* Sr4Ag3Sn in Pmm2, +1% biaxial strain in the (001) plane: AM05 computed band gap 0.00 eV
* C$_{26}$H$_{8}$Br$_{2}$F$_{14}$N$_{2}$O$_{4}$ in P$\bar{1}$, #2, at a pressure of 1 GPa: mBEEF computed band gap 2.02 eV
* platinum germanide (Pt$_{2}$Ge$_{3}$) in P6$_{3}$/mmc, #194, at the lattice parameters of Pt$_{2}$Si$_{3}$: WC computed band gap 0.00 eV
* hcp Ar in P6$_{3}$/mmc, #194, at a pressure of 1 GPa: MS1 computed band gap 9.81 eV [measured: Ar (Fm-3m) at ambient pressure: band gap 14.2 eV (exciton series limit in absorption and reflection)]